DFT results

When MoMnGaC (space group #186) is calculated with DFT-r2SCAN, the density of states within about 0.4 eV of the Fermi level is 0.465 states/eV per atom, the spin polarisation near the Fermi level is -25.62 % and the largest spin moment on one atom is 2.418 μB.
When Rh substituting for Ag in L12 Pt3Ag (space group Pm-3m) (1 in 8) is calculated with DFT-r2SCAN, the lattice constant a is 3.961 Å, the mean distance from the doped site to its 12 nearest neighbours is 2.769 Å and the change in volume per atom is -0.576 %.
We ran DFT-r2SCAN on SrMnZrN₃ (space group #11) (remark: doubtful) and found that its shear modulus (Hill average) is 54.42 GPa, its Young's modulus (Hill average) is 137.3 GPa, its Poisson's ratio (Hill average) is 0.261, its longitudinal speed of sound in a polycrystal is 5.738 km/s, its transverse speed of sound in a polycrystal is 3.261 km/s and its elastic Debye temperature is 438.5 K.
We ran DD-RSH-CAM on the Cd_Hg defect in Hg₂ZnS₃ (space group #5) (on 1 of 8 sublattice sites) and found that its theoretical widest gap near the Fermi level is 2.601 eV and its theoretical gap between filled and empty levels is 2.601 eV.
When the (010) surface of Ga3Al2NP4 (space group Cm) (7.5 Å film) is calculated with PBEsol+D3(BJ), the electron affinity is 4.00 eV.
We ran r2SCAN+rVV10+SOC on the Bi_Te defect (site 2 of 3) in Mo₄S₂Se₃Te₃ (space group #1) (on 1 of 6 sublattice sites) (remark: doubtful: it includes the strain energy of another functional's geometry) and found that its substitution energy is 1.33 eV.
We ran DFT (LDA) on Mg₅Zn(11-20) surface (space group #187) (4.7 Å thick) (remark: doubtful: it includes the strain energy of another functional's geometry) and found that its surface energy is 0.99 J/m².
In experiments on GaAl2N3 (alloy, P63mc), the band gap is 4.87 eV (film, optical transmittance and reflectance). When a neutral Ga-on-Al antisite (site 1 of 2) in GaAl2N3 (space group C2/m) (48-atom cell) is calculated with PBE0, the theoretical widest gap near the Fermi level is 4.777 eV and the theoretical gap between filled and empty levels is 4.777 eV.
We ran DFT-r2SCAN on MgIr₄(110) surface (space group #87) (8.6 Å thick) and found that its work function is 5.17 eV.
When the Sc_Tl⁰ defect in Na₂ScTlCl₆ (space group #146) (40-atom supercell) is calculated with DFT-PBEsol, the net spin moment of the cell is 2 μB and the largest spin moment on one atom is 0.635 μB.
We ran DFT-PBEsol on KNa₂CrO₄(100) surface (space group #121) (11.5 Å thick) and found that its density of states within about 0.2 eV of the Fermi level is 0.574 states/eV per atom, its spin polarisation near the Fermi level is 100 % and its largest spin moment on one atom is 0.861 μB.
We ran DFT-r2SCAN on RhPt2Ni5 (space group I4/mmm) and found that its density of states within about 0.4 eV of the Fermi level is 1.117 states/eV per atom, its spin polarisation near the Fermi level is -56.80 % and its largest spin moment on one atom is 0.973 μB.